Simulation summary

orthorhombic Ta2WCN2 (Amm2, orthorhombic) by DFT-r2SCAN -> lattice parameter along the a axis 2.865 angstrom, unit cell dimension b 2.935 angstrom, c-axis lattice parameter 15.22 angstrom, calculated density 15.20 g/cc, mean nearest-neighbor separation 2.214 angstrom
Al4NPAs2 (Pm) by HSE12 -> computed Eg (direct) 0.693 eV
Ti6Cd2Cu (Fmmm), +1.5% uniaxial strain along [010] by DFT-r2SCAN (remark: without LO-TO splitting) -> maximum zone-center phonon frequency (no LO-TO splitting) 284 1/cm
CoZnSb (F-43m) by HISS (remark: without LO-TO splitting) -> maximum zone-center phonon frequency (no LO-TO splitting) 238 1/cm
BaAg2GeS4 (I222) by DFT-r2SCAN (remark: without LO-TO splitting) -> maximum zone-center phonon frequency (no LO-TO splitting) 384 1/cm
Cu2Co2PtMn (P4/mmm) by DFT-r2SCAN -> net magnetic moment μ 1.35 μ_B/atom
α-O (C2/m) by rVV10 -> computed electronic band gap 1.17 eV
trigonal ZrVS3Se (P3m1, trigonal) by SCAN+rVV10 -> net magnetic moment μ 0.17 μ_B/atom
rhombohedral zinc cyanamide (ZnCN2) (R-3m, rhombohedral) by rVV10 -> computed electronic band gap 2.01 eV; vs experiment: ZnCN2 (I-42d): band gap 4.32 eV (indirect gap)
hexagonal Li5Pd (P-62m, hexagonal) by MACE-MPA-0 (machine-learned potential) -> heat of formation -0.20 eV per atom
rhombohedral Ti3Cr2 (R-3m, rhombohedral) by DFT-PBEsol -> electronic density of states near the Fermi level (within about 0.2 eV) 1.025 states/eV per atom, Voigt–Reuss–Hill shear modulus 64.86 GPa, Hill Young's modulus EH 171.4 GPa, elastic stiffness constant C11 248.9 GPa, elastic stiffness constant C12 129.6 GPa, elastic stiffness constant C13 105.2 GPa
orthorhombic TiSiC2 (Pmn21, orthorhombic) by DFT-PBEsol -> frequency of the lowest Γ-point optical mode (negative values denote imaginary frequencies) 167.2 1/cm
SrMgNBr (R-3m) by TASK (remark: doubtful) -> CBM effective mass 0.30 m0
hexagonal hafnium silicate (HfSiO4) (P63mc, hexagonal), on the lattice of TiSiO4 by DFT-PBEsol -> frequency of the lowest Γ-point optical mode (negative values denote imaginary frequencies) -211.2 1/cm
monoclinic Li5TlO4 (P2/m, monoclinic) by DFT (LDA) (remark: doubtful: it includes the strain energy of another functional's geometry) -> heat of formation -1.79 eV per atom
tetragonal Sn4Pb2SiC (I-4, tetragonal) by DFT-PBEsol -> heat of formation 0.43 eV per atom
cubic CaPdF6 (Fm-3m, cubic), +3% biaxial strain in the (111) plane by r²SCAN+D3(BJ) -> atomic volume 17.8 Å³ per atom; vs experiment: unstrained CaPdF6 (R-3): volume 14.18 Å³/atom (diffraction)
cubic CaGeF6 (Fm-3m, cubic) by DFT-PBEsol -> CBM effective mass 0.70 m0
tetragonal Ti2Al (I4/mmm, tetragonal) by PET-OMAD-S (machine-learned potential) -> heat of formation -0.26 eV per atom
tetragonal ZrAgGe2 (P4/nmm, tetragonal) by DFT (LDA) (remark: doubtful) -> electronic density of states near the Fermi level (within about 0.2 eV) 0.436 states/eV per atom
cubic Mg2Sc6O (Fm-3m, cubic) by HSEsol -> νH 0.211, polycrystalline P-wave velocity 6.627 km s⁻¹, transverse sound velocity vt of the polycrystalline aggregate 4.011 km s⁻¹, Debye temperature (elastic) 482.9 K
Mg2LaAs2 (P-3m1) by BLYP -> atomic volume 25.6 Å³ per atom
cubic BaCu2 (Fd-3m, cubic) by PET-OMAD-S (machine-learned potential) -> heat of formation 0.21 eV per atom
MgPt6Si (P4/mmm) by DFT-r2SCAN -> calculated density 17.13 g/cc, mean nearest-neighbor separation 2.730 angstrom, lattice parameter along the a axis 3.900 angstrom, c-axis lattice parameter 7.793 angstrom, ⟨dNN⟩ (Si site, 12-fold coordination) 2.733 angstrom
In3Al2P3As2 (Imm2), +2% biaxial strain in the (001) plane by GFN1-xTB (tight binding) -> strain energy per atom 3.686 meV/atom, mean biaxial stress (tension positive) 1.175 GPa
c-Zr3N4 (I-43d), +0.5% biaxial strain in the (110) plane by DFT-r2SCAN -> atomic volume 11.2 Å³ per atom; vs experiment: unstrained Zr3N4 (I-43d): volume 10.94 Å³/atom (diffraction)
cubic Cr4PdGaS8 (F-43m, cubic) by DFT-PBEsol -> bulk modulus 104 GPa
tetragonal ordered Ta0.5Nb0.5Pt2Al3 (I4/mmm, tetragonal) by WC+SOC -> electronic density of states near the Fermi level (within about 0.4 eV) 0.347 states/eV per atom
tetragonal Ag4Si (I-42m, tetragonal) by DFT-r2SCAN -> calculated density 8.450 g/cc, mean nearest-neighbor separation 2.521 angstrom, lattice parameter along the a axis 5.605 angstrom, c-axis lattice parameter 5.748 angstrom, ⟨dNN⟩ (Ag site, 2-fold coordination) 2.529 angstrom
tetragonal silver lanthanum molybdate (LaAgMo2O8) (I-4, tetragonal) by DFT-PBEsol (remark: without LO-TO splitting) -> maximum zone-center phonon frequency (no LO-TO splitting) 874 1/cm
monoclinic ordered Pb2Si0.5Ge2.5 (Cm, monoclinic), on the lattice of Sn4SiGe5 by DFT-PBEsol -> electronic density of states near the Fermi level (within about 0.2 eV) 0.114 states/eV per atom
cubic ordered Mg0.5Zn0.5Sr (Fm-3m, cubic) by HISS (remark: without LO-TO splitting) -> maximum zone-center phonon frequency (no LO-TO splitting) 165 1/cm